Formula & Space group & Case & experiment & Functional & Remark & Result \\
\hline
rhombohedral Nb$_7$Ni & #166 & [11$\bar{2}$0] axis strained uniaxially by -0.5% & - & DFT (r2SCAN) & - & lattice constant a 9.244 Å; lattice constant c 11.12 Å; density 8.611 g/cm³; mean distance to the nearest neighbour 2.752 Å; shortest distance from Nb to its first shell of neighbours 2.689 Å; longest distance from Nb to its first shell of neighbours 3.276 Å \\
monoclinic WMo$_3$ & #10 & [001] axis strained uniaxially by -0.75% & - & DFT (r2SCAN) & - & lattice constant a 2.748 Å; lattice constant b 4.469 Å; lattice constant c 5.198 Å; density 12.46 g/cm³; mean distance to the nearest neighbour 2.716 Å; shortest distance from Mo to its first shell of neighbours 2.713 Å \\
orthorhombic Ga$_2$STe$_2$ & #44 & (100) in-plane biaxial strain of +1.5% & - & hybrid DFT (HSE06) & - & lattice constant a 4.129 Å; lattice constant b 12.18 Å; lattice constant c 6.005 Å; density 4.694 g/cm³; mean distance to the nearest neighbour 2.405 Å; strain normal to the (100) plane -0.253 % \\
monoclinic InScGe$_2$O$_7$ & #5 & C2 configuration, 100% heteroatomic pairs & - & DFT (r2SCAN) & - & lattice constant a 6.664 Å; lattice constant b 8.774 Å; lattice constant c 4.935 Å; density 4.920 g/cm³; mean distance to the nearest neighbour 1.814 Å \\
tetragonal Ir$_5$CoAl$_4$ & #123 & (001) in-plane biaxial strain of -1% & - & DFT-PBEsol & - & lattice constant a 2.941 Å; lattice constant c 15.18 Å; density 14.26 g/cm³; mean distance to the nearest neighbour 2.555 Å; shortest distance from Al to its first shell of neighbours 2.534 Å; longest distance from Al to its first shell of neighbours 3.063 Å \\
rhombohedral NaLuAg$_2$Cl$_6$ & #146 & pressurized to 6 GPa & - & DFT-PBEsol & - & lattice constant a 6.416 Å; lattice constant c 17.81 Å; density 4.916 g/cm³; mean distance to the nearest neighbour 2.537 Å; mean distance from the Lu site to its 6 nearest neighbours 2.532 Å \\
monoclinic NaAuH$_2$S$_2$ & #6 & - & - & DFT (r2SCAN) & - & lattice constant a 3.853 Å; lattice constant b 4.391 Å; lattice constant c 6.186 Å; density 4.541 g/cm³; mean distance to the nearest neighbour 1.751 Å; β of the conventional cell 91.24 ° \\
orthorhombic In$_5$GaP$_4$Sb$_2$ & #25 & (010) in-plane biaxial strain of +0.8% & - & DFT (r2SCAN) & - & lattice constant a 4.251 Å; lattice constant b 4.309 Å; lattice constant c 18.28 Å; density 5.013 g/cm³; mean distance to the nearest neighbour 2.603 Å; shortest distance from P to its first shell of neighbours 2.462 Å \\
triclinic In$_2$SnS$_5$ & #1 & - & - & hybrid DFT (HSE06) & - & lattice constant a 6.381 Å; lattice constant b 6.529 Å; lattice constant c 6.849 Å; density 3.458 g/cm³; mean distance to the nearest neighbour 2.391 Å \\
SnGeSi7C3 & Cm & - & - & DFT (r2SCAN) & - & lattice constant a 13.49 Å; lattice constant b 3.440 Å; lattice constant c 8.400 Å; density 3.734 g/cm³; mean distance to the nearest neighbour 2.052 Å; β of the conventional cell 104.7 ° \\
WTi3O8 & Immm & - & - & DFT (r2SCAN) & - & lattice constant a 5.948 Å; lattice constant b 6.537 Å; lattice constant c 6.630 Å; density 5.867 g/cm³; mean distance to the nearest neighbour 1.967 Å \\
orthorhombic Co$_4$Ni & #71 & - & - & DFT-PBEsol & - & lattice constant a 2.436 Å; lattice constant b 3.485 Å; lattice constant c 12.20 Å; density 9.439 g/cm³; mean distance to the nearest neighbour 2.428 Å; shortest distance from Ni to its first shell of neighbours 2.436 Å \\
orthorhombic perovskite lead zirconate & #55 & - & a = 5.884, b = 11.787, c = 8.231 Å (100 K, diffraction, on the paper's own axes), density = 8.3 g/cm³ & hybrid DFT (HSE06) & - & lattice constant a 5.917 Å; lattice constant b 11.79 Å; lattice constant c 8.211 Å; density 8.031 g/cm³; mean distance to the nearest neighbour 2.139 Å; shortest distance from Zr to its first shell of neighbours 2.032 Å \\
beta-lead(II) oxide & #57 & [001] axis strained uniaxially by +0.8% & PbO (Pbcm): a = 5.876 Å (diffraction, on the paper's own axes); unstrained PbO (β, orthorhombic (massicot), Pbcm): density = 9.6 g/cm³ & HSE06+D3 & - & lattice constant a 6.039 Å; lattice constant b 5.624 Å; lattice constant c 4.740 Å; density 9.210 g/cm³; mean distance to the nearest neighbour 2.218 Å; shortest distance from Pb to its first shell of neighbours 2.218 Å \\
triclinic C$_{20}$H$_{16}$Br$_2$ & #2 & (001) in-plane biaxial strain of -0.75% & - & HSE06+D3 & - & lattice constant a 4.439 Å; lattice constant b 7.416 Å; lattice constant c 12.53 Å; density 1.722 g/cm³; mean distance to the nearest neighbour 1.180 Å; shortest distance from C to its first shell of neighbours 1.082 Å \\
rhombohedral C$_4$Br$_6$ & #166 & pressurized to 4.5 GPa & - & HSE06+D3 & - & lattice constant a 9.462 Å; lattice constant c 8.441 Å; density 4.015 g/cm³; mean distance to the nearest neighbour 1.685 Å; mean distance from the Br site to its first shell of neighbours 1.924 Å \\
CaAs & P-62m & -0.5% uniaxial strain along [0001] & unstrained CaAs (P-62m): a = 7.858, c = 5.921 Å (diffraction) & DFT (r2SCAN) & - & lattice constant a 7.878 Å; lattice constant c 5.896 Å; density 3.616 g/cm³; mean distance to the nearest neighbour 2.772 Å; shortest distance from As to its first shell of neighbours 2.499 Å; longest distance from As to its first shell of neighbours 2.555 Å \\
orthorhombic Mo$_4$Cu$_3$ & #69 & [001] axis strained uniaxially by +1.2% & - & DFT (r2SCAN) & - & lattice constant a 3.349 Å; lattice constant b 3.919 Å; lattice constant c 29.80 Å; density 9.754 g/cm³; mean distance to the nearest neighbour 2.578 Å; shortest distance from Mo to its first shell of neighbours 2.578 Å \\
triclinic SnAu$_2$H$_8$ & #2 & [100] axis strained uniaxially by -1.6% & - & r2SCAN+D3(BJ) & - & lattice constant a 4.516 Å; lattice constant b 4.956 Å; lattice constant c 6.129 Å; density 7.127 g/cm³; mean distance to the nearest neighbour 1.733 Å; shortest distance from Au to its first shell of neighbours 1.700 Å \\
monoclinic Pt$_4$Ni$_5$ & #12 & spin-polarized, FM & - & DFT-PBEsol & - & lattice constant a 8.286 Å; lattice constant b 3.673 Å; lattice constant c 7.879 Å; density 15.70 g/cm³; mean distance to the nearest neighbour 2.569 Å; β of the conventional cell 108.7 ° \\
orthorhombic nickel selenite & #62 & (001) in-plane biaxial strain of -1.5% & - & hybrid DFT (HSE06) & not the ground state & lattice constant a 5.814 Å; lattice constant b 7.431 Å; lattice constant c 5.006 Å; density 5.703 g/cm³; mean distance to the nearest neighbour 1.783 Å; shortest distance from O to its first shell of neighbours 1.712 Å \\
tetragonal PtMn & #123 & - & a = 2.827 Å (β1, primitive tetragonal, 50 at.% Pt, c/a = 1.298, X-ray diffraction) & DFT-PBEsol & doubtful: the run may have ended in a false, metastable or unconverged electronic or spin state & lattice constant a 2.742 Å; lattice constant c 3.697 Å \\
monoclinic WMo$_3$N$_4$ & #12 & [001] axis strained uniaxially by +2% & - & DFT (r2SCAN) & - & lattice constant a 12.39 Å; lattice constant b 2.840 Å; lattice constant c 5.049 Å; density 10.78 g/cm³; mean distance to the nearest neighbour 2.164 Å; shortest distance from N to its first shell of neighbours 2.150 Å \\
orthorhombic Hf$_5$Sb & #65 & pressurized to 0.5 GPa & - & DFT (r2SCAN) & - & lattice constant a 4.331 Å; lattice constant b 14.04 Å; lattice constant c 4.275 Å; density 12.96 g/cm³; mean distance to the nearest neighbour 3.043 Å; mean distance from the Hf site to its 12 nearest neighbours 3.130 Å \\
rhombohedral PbCdSTe & #160 & (0001) in-plane biaxial strain of -3% & - & hybrid DFT (HSE06) & - & lattice constant a 4.124 Å; lattice constant c 42.76 Å; density 7.582 g/cm³; mean distance to the nearest neighbour 2.908 Å; shortest distance from Cd to its first shell of neighbours 2.753 Å; longest distance from Cd to its first shell of neighbours 3.029 Å \\
AlBPSb & Pm & -1% biaxial strain in the (001) plane & - & DFT (r2SCAN) & - & lattice constant a 6.140 Å; lattice constant b 3.685 Å; lattice constant c 6.735 Å; density 4.153 g/cm³; mean distance to the nearest neighbour 2.168 Å; shortest distance from B to its first shell of neighbours 1.963 Å \\
HfSnS2Te2 & Imma & -2.4% biaxial strain in the (001) plane & - & DFT (r2SCAN) & - & lattice constant a 7.660 Å; lattice constant b 7.885 Å; lattice constant c 10.89 Å; density 6.226 g/cm³; mean distance to the nearest neighbour 2.659 Å; shortest distance from Te to its first shell of neighbours 2.874 Å \\
wurtzite zinc selenide & - & [1$\bar{1}$00] axis strained uniaxially by -1.5% & unstrained ZnSe (hexagonal, P63mc): a = 3.996, c = 6.54 Å; unstrained ZnSe (wurtzite, P63mc): density = 5.266 g/cm³ & hybrid DFT (HSE06) & - & lattice constant a 3.987 Å; lattice constant c 6.621 Å; density 5.203 g/cm³; mean distance to the nearest neighbour 2.456 Å; shortest distance from Zn to its first shell of neighbours 2.456 Å; longest distance from Zn to its first shell of neighbours 2.471 Å \\
orthorhombic Sr$_{12}$Ag$_2$MgIn & #65 & - & - & DFT (r2SCAN) & - & lattice constant a 8.165 Å; lattice constant b 21.06 Å; lattice constant c 8.189 Å; density 3.317 g/cm³; mean distance to the nearest neighbour 3.610 Å \\
hexagonal Ta$_2$NbN$_3$ & #174 & (0001) in-plane biaxial strain of -1.5% & - & DFT (r2SCAN) & - & lattice constant a 5.137 Å; lattice constant c 2.937 Å; density 12.29 g/cm³; mean distance to the nearest neighbour 2.064 Å; shortest distance from N to its first shell of neighbours 2.017 Å; longest distance from N to its first shell of neighbours 2.167 Å \\
NiSbSn & R-3m & -1% biaxial strain in the (0001) plane & - & DFT (r2SCAN) & - & lattice constant a 4.477 Å; lattice constant c 21.57 Å; density 7.962 g/cm³; mean distance to the nearest neighbour 2.692 Å; shortest distance from Sn to its first shell of neighbours 2.680 Å; longest distance from Sn to its first shell of neighbours 3.128 Å \\
In2Si2O7 & Fd-3m & - & a = 9.413 Å (powder, X-ray diffraction); In2Si2O7 (C2/m): density = 5.112 g/cm³ & hybrid DFT (HSE06) & - & lattice constant a 9.418 Å; density 6.325 g/cm³; mean distance to the nearest neighbour 1.861 Å; shortest distance from Si to its first shell of neighbours 1.795 Å; longest distance from Si to its first shell of neighbours 1.795 Å \\